ordered Al0.25Ga0.75N (Cm), (010)-oriented surface, 6.4 Å film / PET-MAD-S 1.6 (machine-learned potential) / surface energy σ 2.03 J/m^2
MnTe (P63/mmc), (11-20) surface, 6.2 Å film / GGA-PBEsol (remark: not the ground state) / surface energy σ 0.65 J/m^2
AuCu3-type YIn3 (Pm-3m), neutral Vac_{Y} defect, 32-atom cell / GGA-PBEsol (remark: doubtful) / near-Fermi-level density of states (DOS, window half-width ≈ 0.4 eV) 0.459 states/eV per atom
Na2LiN3O6 (Imm2) / r2SCAN+rVV10 / calculated minimum direct band gap 2.706 eV
Al2GaAs3 (Cc) / PBEsol+D3(BJ) / directionally averaged hole effective mass (harmonic mean) 0.188 mₑ
LaNi2P2 (I4/mmm), neutral Vac_{P} defect, 25-atom cell, from the pure elements / GGA-PBE / E_f 2.30 eV
Al2O3 (R-3), (11-20)-oriented surface, 7.2 Å film / GGA-PBE / calculated minimum direct band gap 3.592 eV [experiment: bulk Al2O3 (α (sapphire), R-3c): band gap = 8.8 eV]
monoclinic TiO / r2SCAN meta-GGA / near-Fermi-level density of states (DOS, window half-width ≈ 0.2 eV) 0.356 states/eV per atom
Mg4AsBr3Cl2 (P31m), Te_{Br} defect, 1 in 9 / GGA-PBEsol / net spin magnetic moment per cell 0.997 μB / highest spin moment of any atom 0.280 μB
Al2InGaO6 (R3) / DFT-LDA / electron effective mass 0.33 mₑ
Ge2Si5 (Cm) / RPBE / calculated max. energy gap near E_F 0.602 eV / calculated HOMO-LUMO gap 0.602 eV
Co2AlBi (P21) / GGA-PBE / ΔH_f 0.14 eV/atom
TiOBr (Pmmn) / PBE+D3(BJ) / lattice parameter a 3.354 angstrom / lattice constant b 4.018 angstrom / c-axis lattice parameter 7.873 angstrom / mass density 4.500 g/cm3 / average nearest-neighbor distance ⟨d_NN⟩ 2.198 angstrom / mean interlayer distance 7.873 angstrom [experiment: a = 3.485 Å (short in-plane axis, on the paper's own axes), density = 4.22 g/cm³ (293 K, pycnometry)]
InGa2PAs2 (P3m1), (11-20) surface, 6.2 Å film / GGA-PBE / E_vac − E_CBM 4.60 eV
In6PAs5 (Cm) / mBJ / calculated max. energy gap near E_F 0.694 eV / calculated HOMO-LUMO gap 0.694 eV
Ga2TeSe (P3m1), sheet, 4 layers / HSE06@PBE / E_vac − E_CBM 3.82 eV
Mg3CdZn2O6 (P3m1), Ni_{Zn} defect (site 1 of 2), 1 in 6 / DFT-LDA / lattice parameter a 3.265 angstrom / c-axis lattice parameter 15.73 angstrom / average distance from the dopant site to its 4 nearest neighbors 1.939 angstrom / ΔV/V (per-atom volumes) -0.256 %
HfZr2Se6 (R-3), 2D slab, 2 layers / DFT-LDA / E_vac − E_CBM 5.47 eV
ordered In0.25Al0.75As (Cm) / HSE06@PBE / calculated minimum direct band gap 2.003 eV
ordered Ta0.5Nb0.5N (Imm2) / GGA-PBEsol / cell volume per atom 10.6 A^3/atom
hexagonal diamond Si (P63/mmc), (0001)-oriented surface, 9.5 Å film, hydrogen-capped / HSE06 hybrid DFT / calculated E_gap 1.53 eV [experiment: bulk Si (4-layer polytype, P63/mmc): band gap = 1.2 eV (optical transmission)]
Co4HfZrSi4 (Cmmm) / GGA-PBE / near-Fermi-level density of states (DOS, window half-width ≈ 0.4 eV) 0.596 states/eV per atom
ordered In0.5Al1.5O3 (R3), Pb_{In} defect, 1 in 4 / DFT-LDA / net spin magnetic moment per cell 0.959 μB / highest spin moment of any atom 0.429 μB
MnSb2F12 (P-1), 2D slab, 1 layer / HSE06 hybrid DFT / ionisation energy 9.92 eV
Ru2IrNi2Al5 (P4mm) / PET-OMat-S (machine-learned potential) / ΔH_f -0.72 eV/atom
cubic AlP / HSE06 hybrid DFT / calculated E_gap 2.42 eV [experiment: band gap = 2.45 eV (300 K, indirect absorption edge)]
ordered Mg0.25Zn0.75O (P3m1), (11-20)-oriented surface, 4.9 Å film / PBEsol+D3(BJ) / E_vac − E_CBM 4.02 eV
GeSi2C2Sn (P3m1) / PET-OMAD-S (machine-learned potential) / ΔH_f 0.36 eV/atom
TaRe (Cmmm), (100)-oriented surface, 11.0 Å film / DFT-LDA / work function φ 4.27 eV
rock-salt ScN (Fm-3m), (001) surface, 20.1 Å film / GGA-PBE / work function φ 3.58 eV
ordered HgS0.5Se0.5 (P3m1), (11-20)-oriented surface, 6.5 Å film / PBEsol+D3 / ionisation energy 5.69 eV
ordered PbGe0.5Sn0.5 (R3m) / GGA-PBEsol / near-Fermi-level density of states (DOS, window half-width ≈ 0.4 eV) 0.223 states/eV per atom